{"compound": "Al₃NPAs", "space_group": "P3m1", "method": "vdW-DF-cx", "V/N [Å³/atom]": 18}
{"compound": "NiAs-type CrTe", "method": "SevenNet-l3i5 (machine-learned potential)", "V/N [Å³/atom]": 23, "lab value": "volume 21.31 Å³/atom (diffraction)"}
{"compound": "LiOH", "space_group": "P4/nmm", "method": "PBE+D4", "V/N [Å³/atom]": 9, "lab value": "volume 9.08 Å³/atom (diffraction)"}
{"compound": "Sn₂PbSi", "space_group": "R3m", "method": "GGA-PBEsol", "V/N [Å³/atom]": 33}
{"compound": "fcc Au", "method": "optB88-vdW", "V/N [Å³/atom]": 18, "lab value": "volume 16.88 Å³/atom (293 K, diffraction)"}
{"compound": "MgCdZn₂S₄", "space_group": "P3m1", "system": "-1% uniaxial strain parallel to [0001]", "method": "GGA-PBE", "V/N [Å³/atom]": 22}
{"compound": "KCdSb", "space_group": "P4/nmm", "system": "-1.5% uniaxial strain along [110]", "method": "GGA-PBEsol", "V/N [Å³/atom]": 31}
{"compound": "MgPtTiO₄", "space_group": "Imma", "method": "MACE-MPA-0 (machine-learned potential)", "V/N [Å³/atom]": 12}